In the lab, ScPt (Pm-3m) shows a volume of 17.48 Å³/atom (diffraction). PBE0 gives B2 ScPt (Pm-3m) a volume of 17.8 Å³/atom.
When Pt (Fm-3m) is measured, the bulk modulus is 278 GPa. AM05 predicts that platinum (Fm-3m) has a bulk modulus of 290 GPa.
In experiments on KN3 (I4/mcm), the formation enthalpy is -0.33 kcal/mol. r2SCAN+D3 predicts that tetragonal potassium azide has a formation energy of -0.24 eV/atom.
r2SCAN+rVV10 predicts that L12-ordered CoPt3 has a cohesive energy of 5.97 eV per atom.
Experimentally, Ru2Ge3 (P-4c2) has a volume of 14.76 Å³/atom (diffraction). PBEsol predicts that high-temperature Ru2Ge3 has a volume of 15.1 Å³/atom.
In experiments on LaSi2 (I41/amd), a = 4.281, c = 13.75 Å (α-ThSi2 type). r2SCAN+D3 predicts that α-ThSi2-type LaSi2 (I41/amd) has a lattice constant a of 4.346 Å and a lattice constant c of 13.633 Å.
As measured, BaCuSF (P4/nmm) has a band gap of 3.2 eV (298 K, bulk sample, undoped). PBE0 gives barium copper sulfur fluoride (P4/nmm) (on the r2SCAN structure) a calculated least direct gap of 3.47 eV.
In experiments on Y (P63/mmc), the longitudinal speed of sound is 4280 m/s (α), the transverse speed of sound is 2.38 km/s (293 K) and the Debye temperature is 258 K (α, from elastic constants, value at 0 K). LAK predicts that hcp yttrium has a longitudinal speed of sound of 4.42 km/s, a transverse speed of sound of 2.64 km/s and a Debye temperature of 265 K.
r2SCAN+D4 predicts that CaFe4Sb12 (Im-3) has a formation energy of -0.10 eV/atom.
revPBE predicts that Nd3Ni13B2 (P6/mmm) (remark: 4f moments left out) has a spin moment of Ni of 0.32 μB.
As measured, KLuW2O8 (C2/c) has a Debye temperature of 303 K (calorimetric, T^3 term of the low-temperature heat capacity). vdW-DF-cx gives KLuW2O8 (C2/c) a longitudinal speed of sound of 4.54 km/s, a transverse speed of sound of 2.32 km/s and a Debye temperature of 323 K.
As measured, Cu2ZnSnSe4 (I-4) has a formation enthalpy of -392 kJ/mol (calorimetry of direct synthesis from the elements). PBE predicts that CZTSe (I-42m) has a formation energy of -0.39 eV/atom.
Experimentally, CdSc2S4 (Fd-3m) has a = 10.733 Å (spinel). r2SCAN+rVV10 gives CdSc2S4 (Fd-3m) a lattice constant a of 10.736 Å.
PBE gives chalcopyrite copper gallium telluride a volume of 28.2 Å³/atom.
DD-r2SCANH with spin-orbit coupling gives BiCdO2Cl (P21/m) (on the r2SCAN+rVV10 structure) a calculated band gap of 4.90 eV.
optB86b-vdW gives marcasite-type OsAs2 a formation energy of -0.20 eV/atom.
LDA predicts that Rh2Si (Pnma) has a net magnetic moment of 0.00 μB/atom.
In experiments on HgSO4 (Pmn21), the formation enthalpy is -707.5 kJ/mol (298 K). PBE gives mercuric sulfate (Pmn21) a formation energy of -0.98 eV/atom.
Measurements on LuFeO3 (Pnma) find a = 5.547, b = 7.565, c = 5.213 Å (diffraction, on the paper's own axes). PBE predicts that orthorhombic LuFeO3 (Pnma) has a lattice constant a of 5.601 Å, a lattice constant b of 7.632 Å and a lattice constant c of 5.212 Å.
As measured, Cs2HgSe2 (Pbam) has an optical gap of 3.0 eV (at an unstated temperature, by diffuse reflectance, on a powder). r2SCANh gives Cs2HgSe2 (Pbam) (on the r2SCAN+rVV10 structure) a calculated least direct gap of 2.91 eV.
When BiCuOSe (P4/nmm) is measured, the bulk modulus is 83 GPa (powder, synchrotron XRD in diamond anvil cell). optB88-vdW predicts that BiCuOSe (P4/nmm) has a bulk modulus of 79 GPa.
As measured, Fe (Im-3m) has a bulk modulus of 169.8 GPa (293 K, soft iron). r2SCANh gives bcc iron (Im-3m) a bulk modulus of 176 GPa.
BLYP gives dimorphite (As4S3) (Pnma) (remark: it relaxed far from the starting structure; from a calculation that gave no moduli) an elastic constant C11 of 0.0 GPa, an elastic constant C12 of 0.0 GPa, an elastic constant C13 of 0.0 GPa, an elastic constant C33 of 0.0 GPa, an elastic constant C44 of 0.0 GPa and an elastic constant C66 of 0.0 GPa.
When LiBaB9O15 (R-3c) is measured, a = 10.964, c = 17.033 Å (293 K, diffraction). r2SCAN gives LiBaB9O15 (R-3c) a lattice constant a of 11.019 Å and a lattice constant c of 17.066 Å.